First-principles data

Sr3CaS4 (Pm-3m) / r2SCAN+D4+SOC / cell volume per atom: 26 A^3/atom
Al4 As4 B1 Sb1 (Imm2), under an applied pressure of 6 GPa / r²SCAN / ε(0): 10
orthorhombic osmium diboride / rMS-RPBEl / cell volume per atom: 9 A^3/atom; vs measured: volume = 9.14 Å³/atom (diffraction)
Bi1 Cl6 K1 Mg1 (P312) / PBEsol+D3 / cell volume per atom: 28 A^3/atom
HfTiNS (P63mc) / GGA-PBEsol / cell volume per atom: 13 A^3/atom
Ga1 Ru2 V1 (P4/mmm) / LAK / density of states within about 0.2 eV of the Fermi energy: 0.312 states/eV per atom / average band velocity magnitude at EF: 3.695 10⁵ m/s
Cd1 Hf1 N2 (R3̄m), keeping the ZnHfN₂ lattice / LAK / theoretical Eg (direct): 2.378 eV
Ga1 In3 Mg2 O8 (R3̄m), -2.4% biaxial strain parallel to (112̄0) / MACE-MPA-0 (machine-learned potential) / cell volume per atom: 12 A^3/atom
In2 Ru1 (P4/mmm) / rSCAN / formation energy per atom: -0.1 eV per atom
ordered PtSi₁.₂₅Ge₀.₇₅ (P4̄3m) / SevenNet-l3i5 (machine-learned potential) / cell volume per atom: 17 A^3/atom
Ga1 Na1 S2 (P3̄m1) / vdW-DF-C09 / lowest Γ-point phonon frequency excluding acoustic modes (imaginary reported as negative): 132.6 cm⁻¹
Cd1 Cs1 Na1 S4 Sn1 (I4̄) / PET-OMAD-S (machine-learned potential) / formation energy per atom: -0.8 eV per atom
C6 Si5 Sn1 (P31m) / GGA-PBEsol / orientationally averaged refractive index in the long-wavelength limit: 2.772 / ne − no: 0.064
Hf1 O3 Zn1 (Pnma) / optB88-vdW / cell volume per atom: 12 A^3/atom
Br6 Pd1 Ra1 (R3̄m) / SCAN / theoretical bandgap energy: 0.4 eV
Cu1 Rb1 Se2 Zn1 (Cmme) / LDA (remark: doubtful: it includes the strain energy of another functional's geometry) / formation energy per atom: -0.6 eV per atom
Ge2 In4 S1 Te1 (I4̄) / GGA-PBEsol / bulk elastic modulus: 45 GPa
Au1 Mg3 N1 (Pm3̄m) / r2SCAN+SOC / formation energy per atom: -0.7 eV per atom
Ca1 Mg2 Te3 (Immm) / GGA-PBEsol / conduction-band effective mass: 0.35 mₑ
rock-salt GaTe (Fm-3m) / HSE06 / cell volume per atom: 25 A^3/atom; vs measured: GaTe (C2/m): volume = 29.94 Å³/atom (diffraction)
B1 Be2 F2 O3 Rb1 (R32) / r²SCAN / lowest Γ-point phonon frequency excluding acoustic modes (imaginary reported as negative): 75.95 cm⁻¹ / mean high-frequency relative permittivity: 2.162 / orientationally averaged refractive index in the long-wavelength limit: 1.470 / ne − no: -0.071; vs measured: size of the birefringence = 0.08 (single crystal, at 200 nm)
InScO3 (R32) / LDA / theoretical bandgap energy: 2.8 eV
Ca6NiPd2In3 (Cmmm) / HISS / density of states within about 0.4 eV of the Fermi energy: 0.397 states/eV per atom / maximum phonon frequency at Γ (simulation cell): 204.8 cm⁻¹
vacancy-ordered double perovskite cesium hexachlorogermanate / HSE06 / cell volume per atom: 32 A^3/atom; vs measured: volume = 29.56 Å³/atom (diffraction)